{"formula": "Ga2PAs", "sg": "P3m1, no. 156", "xc": "GGA-PBE", "average volume per atom [Å³/atom]": 22.2}
{"formula": "L12-ordered Fe3Pt", "case": "12 GPa", "xc": "RPBE", "average volume per atom [Å³/atom]": 12.7, "expt.": "Fe3Pt (Pm-3m) at ambient pressure: volume 14.49 Å³/atom (diffraction)"}